At the MS-B86bl level, LaScOs [P4/nmm] shows a volume of 23 Å³/atom.

According to PBEsol, tetragonal Ca-Ag-Au-Sn compound Ca<sub>6</sub>AgAuSn<sub>4</sub> [I4/mmm, tetragonal] has a volume of 26 Å³/atom.

According to HSE06, monoclinic Cd<sub>2</sub>SiO<sub>4</sub> [C2/m, monoclinic] has a volume of 11 Å³/atom.

According to mBEEF, cubic Co-Ni-Ru compound Co<sub>3</sub>NiRu<sub>4</sub> [Im-3m, cubic] (remark: doubtful) has a volume of 12 Å³/atom.

According to HSE12, Cu2Sb-type AlMnGe [P4/nmm, tetragonal] (biaxially strained by +2% in the (110) plane) (remark: doubtful) has a volume of 17 Å³/atom. Experiment gives unstrained AlMnGe (P4/nmm) a volume of 15.15 Å³/atom (diffraction).

According to HISS, rhombohedral barium calcium germanide BaCa<sub>3</sub>Ge<sub>8</sub> [R32, rhombohedral] has a volume of 25 Å³/atom.

At the PBEsol level, tetragonal Mg-Sc-Zn compound Mg<sub>2</sub>ScZn [P4mm, tetragonal] shows a volume of 20 Å³/atom.

According to r2SCAN, Au2Cu2TiS4 [I-42m] has a volume of 19 Å³/atom.

According to HSE12, monoclinic vanadium molybdenum germanide VMoGe<sub>4</sub> [C2/m, monoclinic] has a volume of 14 Å³/atom.

At the r2SCAN level, tetragonal Hf-Fe-Rh compound Hf<sub>2</sub>FeRh [P4/mmm, tetragonal] shows a volume of 16 Å³/atom.

At the r2SCAN level, W6MoSn [Pm-3] shows a volume of 16 Å³/atom.

According to SOGGA, trigonal potassium sodium zinc antimonide KNaZn<sub>2</sub>Sb<sub>2</sub> [P-3m1, trigonal] has a volume of 27 Å³/atom.

At the rev-vdW-DF2 level, cubic nickel zinc germanide Ni<sub>2</sub>ZnGe [Fm-3m, cubic] shows a volume of 12 Å³/atom.

According to MACE-MPA-0 (machine-learned potential), Ca2CuO4 [I4/mmm] has a volume of 12 Å³/atom.

According to r2SCAN, TaCs3O2S2 [Imm2, No. 44] (under an applied pressure of 1 GPa) has a volume of 32 Å³/atom.

According to PET-OMAD-S (machine-learned potential), tetragonal Ca<sub>4</sub>GeSe<sub>5</sub> [I4, tetragonal] has a volume of 25 Å³/atom.

At the LDA level, cubic titanium rhodium phosphide TiRhP [F-43m, cubic] shows a volume of 15 Å³/atom.

At the PET-OMat-S (machine-learned potential) level, tetragonal Co-Ni-Al-In compound Co<sub>4</sub>Ni<sub>2</sub>Al<sub>3</sub>In<sub>3</sub> [I4/mmm, tetragonal] shows a volume of 14 Å³/atom.

According to HSE06, monoclinic La<sub>6</sub>Ge<sub>2</sub>SeS<sub>3</sub> [C2, monoclinic] has a volume of 28 Å³/atom.

At the GFN1-xTB (tight binding) level, 8H-SiC [P63mc] (+3% uniaxial strain along [0001]) shows a volume of 12 Å³/atom. Experiment gives unstrained SiC (8-layer polytype, P63mc) a volume of 10.34 Å³/atom (diffraction).

According to PBEsol, tetragonal gallium aluminum nitride GaAl<sub>2</sub>N<sub>3</sub> [P4/nmm, tetragonal] has a volume of 9 Å³/atom.

According to PBEsol, rock-salt ZrN [Fm-3m] (-0.8% biaxial strain in the (111) plane) has a volume of 12 Å³/atom. When unstrained ZrN (Fm-3m) is measured, the volume is 11.99 Å³/atom (diffraction).

At the bond-order (force field) level, the cadmium telluride CdTe (biaxially strained by +2% in the (110) plane) shows a volume of 35 Å³/atom. In experiments on unstrained CdTe (F-43m), the volume is 34.01 Å³/atom (diffraction).

At the r2SCAN level, A15 Nb3Sn [Pm-3n] (+1% uniaxial strain along [111]) shows a volume of 19 Å³/atom. Measurements on unstrained Nb3Sn (Pm-3n) find a volume of 18.49 Å³/atom (diffraction).